Calculated properties

We ran PBE+D3(BJ) on Mo2SSe2Te (space group P-3m1) and found that its mean atomic volume is 20.1 Å3/atom.
We ran DFT (PBE) on In3Al4P5As2 (space group Cm) and found that its mean atomic volume is 23.8 Å3/atom.
We ran r2SCAN meta-GGA on magnesium cobaltite (space group Pmmn) and found that its mean atomic volume is 9.5 Å3/atom.
When Bi2Se (space group P-3m1) (+3% biaxial strain in the (10-10) plane) is calculated with GFN1-xTB (tight binding) (remark: doubtful: the cells may differ in a second way, such as a distortion that only some of them made, so their differences needn't come from the stated change), the mean atomic volume is 29.7 Å3/atom.
We ran PET-MAD-S 1.6 (machine-learned potential) on Ge1 Si7 (space group Amm2) ((100) plane strained biaxially by +0.5%) and found that its mean atomic volume is 20.6 Å3/atom.
We ran DFT (PBE) on Ni5 Pd1 Sn2 (space group Pmm2) and found that its mean atomic volume is 13.6 Å3/atom.
When Ag1 Ce2 Co1 In1 (space group Pmc21) is calculated with MACE-MPA-0 (machine-learned potential), the mean atomic volume is 22.9 Å3/atom.
When SnPtS2Se2 (space group P3m1) is calculated with rVV10, the mean atomic volume is 22.8 Å3/atom.
We ran DFT (PBE) on Al8P7N (space group R3m) and found that its mean atomic volume is 19.5 Å3/atom.
When lanthanum aluminate (space group P3m1) is calculated with RPBE, the mean atomic volume is 14.3 Å3/atom. Measurements on LaAlO3 (Pm-3m) find a volume of 11.08 Å³/atom (diffraction).
We ran DFT (PBEsol) on Co2TiAl4 (space group Cm) (-2.25% uniaxial strain along [001]) and found that its mean atomic volume is 13.2 Å3/atom.
We ran DFT-LDA on SnCdO2 (space group P4mm) and found that its mean atomic volume is 16.2 Å3/atom.
We ran MACE-MPA-0+D3(BJ) (machine-learned potential) on Ge2 O8 Pb1 Si1 (space group Cmmm) and found that its mean atomic volume is 10.2 Å3/atom.
When Co5Pd (space group Cm) (spins ferromagnetic) is calculated with DFT (PBEsol), the mean atomic volume is 11.2 Å3/atom.
When B5AlN6 (space group R3) is calculated with GFN1-xTB (tight binding), the mean atomic volume is 6.8 Å3/atom.
When CuIn2PS2 (space group I-4m2) (at 1.5 GPa) is calculated with DFT (PBEsol), the mean atomic volume is 21.9 Å3/atom.
We ran DFT (PBE) on Au1 Cs1 (space group Pm-3m) and found that its mean atomic volume is 41.7 Å3/atom. Measurements on Au1 Cs1 (Pm-3m) find a volume of 38.60 Å³/atom (293 K, diffraction).
When Li2PbAl (space group P4/mmm) is calculated with SCAN, the mean atomic volume is 18.6 Å3/atom.
We ran DFT-LDA on Ge4 S2 Se1 Te1 (space group Pm) ((001) plane strained biaxially by +3%) and found that its mean atomic volume is 22.2 Å3/atom.
When Ag1 Br1 Cl1 Li1 (space group P4/mmm) is calculated with DFT (PBEsol), the mean atomic volume is 20.4 Å3/atom.
When B1 barium sulfide is calculated with PET-OMAD-S (machine-learned potential), the mean atomic volume is 31.9 Å3/atom. Experimentally, it has a volume of 32.58 Å³/atom (diffraction).
We ran DFT (PBE) on cubic rhenium trioxide and found that its mean atomic volume is 13.5 Å3/atom. When it is measured, the volume is 13.02 Å³/atom (diffraction).
We ran DFT (PBEsol) on K2AgF4 (space group I4/mmm) and found that its mean atomic volume is 17.4 Å3/atom. Experiment gives K2AgF4 (Cmce) a volume of 17.95 Å³/atom (200 K, diffraction).
When Cu1 Si2 Zr1 (space group P4/nmm) ((001) plane strained biaxially by -2%) is calculated with AM05, the mean atomic volume is 14.8 Å3/atom.
We ran PBE+D3(BJ) on selenium (space group P3121) and found that its mean atomic volume is 24.5 Å3/atom. When it is measured, the volume is 26.10 Å³/atom (diffraction).
When In1 N7 Sc3 Y3 (space group R3m) (-1.5% [0001] uniaxial strain) is calculated with PET-OMat-S (machine-learned potential), the mean atomic volume is 13.0 Å3/atom.
When CuGa2 (space group Amm2) (at 1.5 GPa) is calculated with DFT (PBEsol), the mean atomic volume is 16.0 Å3/atom. In experiments on CuGa2 (P4/mmm) at ambient pressure, the volume is 15.59 Å³/atom (diffraction).
When β-cobalt aluminide is calculated with rev-vdW-DF2, the mean atomic volume is 11.4 Å3/atom.
We ran AM05 on B2 AuZn ((001) plane strained biaxially by +1%) and found that its mean atomic volume is 15.4 Å3/atom. In the lab, unstrained AuZn (Pm-3m) shows a volume of 15.58 Å³/atom (diffraction).
We ran PET-OMat-S (machine-learned potential) on Ge3Si3N8 (space group Pm) and found that its mean atomic volume is 11.6 Å3/atom.
We ran SevenNet-l3i5 (machine-learned potential) on Hf2 Mg1 O5 (space group Cmcm) and found that its mean atomic volume is 13.5 Å3/atom.
When PZT 50/50 (space group I4mm) ((001) plane strained biaxially by -0.8%) is calculated with DFT (PBEsol), the mean atomic volume is 13.3 Å3/atom.